DFT results

Cs₂Ag₂HfSe₄ [C222]
functional: HSE06 hybrid DFT
computed minimum direct band gap: 3.266 eV

C₆H₁₈AlCl₃N₂ [Pnma], -1% strain applied along the [100] axis
functional: r²SCAN+D4
mean atomic volume: 10 Å^3/atom
measured: unstrained C6H18AlCl3N2 (Pnma): volume = 10.38 Å³/atom (203 K, diffraction)

CuAl₈ [I4/mmm], ε_biax = +1% in the (001) plane
functional: r²SCAN+rVV10
density of electronic states g(E) within roughly 0.2 eV on either side of the Fermi level: 0.309 states/eV per atom
E(ε) − E(0): 2.092 meV/atom
average in-plane stress (tensile positive): 2.125 GPa

ordered Cd₀.₃₇₅Zn₀.₆₂₅Te [R3m], under 4.5 GPa
functional: DFT (PBEsol)
mean atomic volume: 28 Å^3/atom

LaHfNO₂ [Pmma]
functional: DFT (PBEsol)
directionally averaged hole effective mass (harmonic mean): 0.580 m₀

Re₃Pt₁₂Cu [P4/mmm]
functional: r2SCAN meta-GGA
density of electronic states g(E) within roughly 0.4 eV on either side of the Fermi level: 1.103 states/eV per atom

GaBi (gallium bismuthide) [I4/m], under 1 GPa
functional: r2SCAN meta-GGA
remark: doubtful
density of electronic states g(E) within roughly 0.2 eV on either side of the Fermi level: 0.459 states/eV per atom

MgFeSn₂O₆ [R3]
functional: MS0
density of electronic states g(E) within roughly 0.2 eV on either side of the Fermi level: 0.504 states/eV per atom
spin polarization ratio near the Fermi energy: -97.87 %
highest spin magnetic moment among all atomic sites: 3.683 μ_B

PtNi₇ [Cmmm], ε_biax = +1.6% in the (001) plane
functional: PBEsol+DMFT
highest long-lived on-site d-electron moment in the paramagnetic (PM) phase: 0.337 μ_B
largest instantaneous d-shell magnetic moment: 1.048 μ_B
quasiparticle mass enhancement factor m*/mb: 2.157

Pd₂Sn₃ [P6₃/mmc]
functional: SevenNet-l3i5 (machine-learned potential)
remark: without LO-TO splitting
maximum zone-center phonon frequency (no LO-TO splitting): 147 1/cm

TaNb₆WC₄ [P3m1]
functional: DFT (PBEsol)
mean atomic volume: 14 Å^3/atom

CaInF₆ [Fm3̄m]
functional: DFT (PBEsol)
νH: 0.389

CoPtPd₆Si₈ [Pm], cell parameters taken from CoPtNi₆Si₈
functional: DFT (PBEsol)
density of electronic states g(E) within roughly 0.4 eV on either side of the Fermi level: 0.210 states/eV per atom

MgTa₂B₆ [P6/mmm]
functional: GAM
second-order elastic constant C33: 561.4 GPa
second-order elastic constant C44: 332.6 GPa
νH: 0.126
polycrystalline longitudinal sound velocity: 8.571 km/s
vt (polycrystal): 5.607 km/s
θD from elastic constants: 889.8 K

BaMgAu2As2 [P-3m1]
functional: r2SCAN meta-GGA
ρ_calc: 8.573 g/cm3
average nearest-neighbor distance: 2.777 Å
unit-cell edge length a: 4.433 Å
lattice parameter c: 8.028 Å
mean distance d_avg of the 12 nearest atoms from the Mg site: 3.052 Å

LaRu₁₂ [I4/mmm]
functional: r2SCAN meta-GGA
formation enthalpy: 0.2 eV per atom